DFT results

[DFT-r2SCAN] ordered Co₄Si₀.₅Ge₀.₅ (space group P4/m): density = 8.554 g/cm³, mean distance to the nearest neighbour = 2.450 Å, lattice constant a = 5.547 Å, lattice constant c = 3.610 Å, mean distance from Si to its 12 nearest neighbours = 2.488 Å, mean distance from Ge to its 12 nearest neighbours = 2.532 Å
[DFT-r2SCAN] YTiB4 (space group Pmma), 2 + 2 superlattice: density = 4.803 g/cm³, mean distance to the nearest neighbour = 2.019 Å, lattice constant a = 3.148 Å, lattice constant b = 3.560 Å, lattice constant c = 11.11 Å, mean distance from Y to its 12 nearest neighbours = 2.601 Å
[DFT-r2SCAN] YGa (space group Cmcm): density = 5.509 g/cm³, mean distance to the nearest neighbour = 2.827 Å, lattice constant a = 4.339 Å, lattice constant b = 10.85 Å, lattice constant c = 4.065 Å, mean distance from the Ga site to its 2 nearest neighbours = 2.601 Å [measured: a = 4.302, b = 10.86, c = 4.073 Å (diffraction, on the paper's own axes)]
[DFT-r2SCAN] Nb3C2As (space group P63/mmc): density = 7.880 g/cm³, mean distance to the nearest neighbour = 2.292 Å, lattice constant a = 3.246 Å, lattice constant c = 17.45 Å, mean distance from the Nb site to its first shell of neighbours = 2.239 Å